Simulation summary

| compound | functional | volume [Å^3/atom] | observed |
|---|---|---|---|
| rutile-type ZrO₂ | PBEsol | 12.7 | ZrO2 (P21/c): volume 11.88 Å³/atom (diffraction) |